Simulation summary

1. CuGa$_{2}$PSeS (space group C222$_{1}$): r²SCAN+D3(BJ)-ATM reciprocal of the direction-averaged inverse hole effective mass 0.345 mₑ, formation energy referenced to the I$\bar{4}$m2 phases of CuGa$_{2}$PSe$_{2}$ and CuGa$_{2}$PS$_{2}$ -0.523 meV per atom
2. CaMgSbI (space group R$\bar{3}$m), sheet, 2 layers thick: r²SCAN+D3(BJ)-ATM+SOC electron affinity (EA) 3.56 eV
3. Zr$_{2}$VN$_{2}$(110) surface (space group C2/m), 8.2 Å thick film: MS-PBEl electron work function 2.74 eV
4. MgRuCoGe (space group F-43m), (110) surface, 6.3 Å film: DFT (r2SCAN) spin polarization ratio near the Fermi energy -8.53 %, highest spin moment of any atom 1.608 μB
5. MgLaIrGe$_{2}$ (space group I$\bar{4}$m2): DFT (r2SCAN) average volume per atom 19.7 Å^3/atom
6. TaNb$_{2}$(001) surface (space group I4/mmm), 4.9 Å thick film: DFT-PBEsol electron work function 3.72 eV
7. CoIrCu₄In₆ (space group C2/m): hybrid DFT (HSE06) average volume per atom 16.4 Å^3/atom
8. B2 VRu (space group Pm$\bar{3}$m), $\mathrm{In_{V}}$ center, substituted fraction x = 1/16: DFT (r2SCAN) density of states within about 0.4 eV of the Fermi energy 1.339 states/eV per atom
9. Hf$_{3}$InN$_{2}$ (space group P6$_{3}$/mmc), $\mathrm{Al_{In}}$ center, substituted fraction x = 1/6: DFT (r2SCAN) density of states within about 0.4 eV of the Fermi energy 0.402 states/eV per atom
10. HfTaSn2S8 (space group C2/m): rVV10 density of states within about 0.4 eV of the Fermi energy 0.260 states/eV per atom
11. Sr$_{2}$SbBr(11$\bar{2}$0) surface (space group R$\bar{3}$m), 11.9 Å thick film: hybrid DFT (HSE06) average nearest-neighbor distance 3.186 Å, extent of the slab's atomic coordinates along the surface normal 10.02 Å, closest atom–atom distance 3.139 Å
12. Au$_{13}$Cu$_{2}$ (space group P$\bar{1}$): MACE-MPA-0 (machine-learned potential) lowest ω$_{opt}$(Γ) (< 0 if imaginary) 34.13 cm-1
13. Sc$_{10}$Sn$_{3}$Sb$_{3}$ (space group P$\bar{6}$2m), $\mathrm{V_{Sb}}$[0] center, 32-atom supercell, referenced to the pure elements: r²SCAN-L (remark: doubtful: it includes the strain energy of another functional's geometry) defect formation energy 3.90 eV
14. ZrHf$_{2}$S (space group Cmcm): hybrid DFT (HSE06) Debye temperature (elastic) 314.2 K
15. MgPb$_{3}$S$_{4}$(11$\bar{2}$0) surface (space group R$\bar{3}$m), 6.1 Å thick film: DFT (r2SCAN) surface formation energy 0.57 J m⁻²
16. Cu$_{2}$SnCl$_{6}$ (space group R3), sheet, 4 layers thick: r²SCAN+D3(BJ) cleaving energy 0.27 J m⁻²
17. Zr$_{6}$C$_{2}$NSe$_{3}$ (space group C2/m), $\mathrm{P_{Se}}$ center (site 1 of 2), substituted fraction x = 1/9: HISS density of states within about 0.4 eV of the Fermi energy 0.307 states/eV per atom
18. TiSi (space group Cmmm), $\mathrm{V_{Si}}$[0] center, calculated in a cell of 32 atoms: DFT (r2SCAN) average outward relaxation of the first-neighbor shell around the defect -0.013 Å, maximum atomic displacement in the host lattice 0.058 Å
19. Y$_{3}$CuAl$_{3}$ (space group P$\bar{1}$), $\mathrm{V_{Cu}}$[0] center, 28-atom supercell, referenced to the pure elements: DFT-PBEsol defect formation energy 1.78 eV
20. Ni$_{4}$CuAl$_{3}$ (space group P4/mmm), $\mathrm{Ni_{Cu}}$[0] center, calculated in a cell of 32 atoms: HISS density of states within about 0.4 eV of the Fermi energy 0.302 states/eV per atom
21. Y3Zn2Si4 (space group C2/m), neutral Y interstitial, 27-atom cell, from the pure elements: hybrid DFT (HSE06) (remark: doubtful: it includes the strain energy of another functional's geometry) defect formation energy 4.54 eV
22. Al$_{3}$BN$_{2}$P$_{2}$(11$\bar{2}$0) surface (space group P3m1), 4.9 Å thick film: hybrid DFT (HSE06) electron affinity (EA) 3.58 eV
23. V9Ir (space group C2/m), (100) surface, 12.0 Å film: HSEsol electron work function 3.84 eV
24. Ba$_{4}$Mg$_{4}$Bi$_{2}$SbAsH$_{4}$ (space group Pm): MS-PBEl calculated VBM–CBM gap 1.10 eV
25. alpha-quartz GeO$_{2}$ (space group P3$_{1}$21): DFT (r2SCAN) ΔE$_{f}$ -1.78 eV atom⁻¹ [lab value: formation enthalpy = -550 kJ/mol (298 K, thermochemical tables)]
26. BaPd$_{2}$SnSb(010) surface (space group P2$_{1}$/m), 7.0 Å thick film: DFT-PBEsol surface formation energy 0.87 J m⁻²
27. Ta$_{4}$Se$_{7}$S (space group Cm): PET-MAD-S 1.6 (machine-learned potential) (remark: doubtful: it includes the strain energy of another functional's geometry) formation energy referenced to the R$\bar{3}$m phases of TaS$_{2}$ and TaSe$_{2}$ 2.706 meV per atom
28. YbZn$_{2}$As$_{2}$(11$\bar{2}$0) surface (space group P$\bar{3}$m1), 8.3 Å thick film: DFT-PBEsol ionization energy 3.54 eV
29. K$_{2}$Ag$_{2}$TiS$_{4}$ (space group C222): DFT (r2SCAN) a-axis lattice constant 5.943 Å, b-axis length 12.98 Å, cell length c 5.909 Å
30. Mg5Ni (space group P4/mmm), (110) surface, 8.8 Å film: optB88-vdW density of states within about 0.2 eV of the Fermi energy 0.540 states/eV per atom
31. Sr$_{2}$FeNiO$_{6}$ (space group Fm$\bar{3}$m), $\mathrm{Fe_{Ni}}$[0] center, calculated in a cell of 40 atoms: DFT-PBEsol highest spin moment of any atom 2.527 μB
32. Ag$_{3}$AsO$_{4}$ (space group P$\bar{4}$3n), $\mathrm{Al_{Ag}}$ center, x_Al = 16.7%: DFT (r2SCAN) average bond length at the dopant site (4 nearest neighbors) 1.763 Å, relative change in mean atomic volume -6.720 %